DFT results

Experiment gives YInO3 (P63cm) a volume of 13.86 Å³/atom (diffraction). At the DFT (PBE) level, yttrium indate (space group P6_3/mmc) shows an average volume per atom of 14.5 Å^3/atom.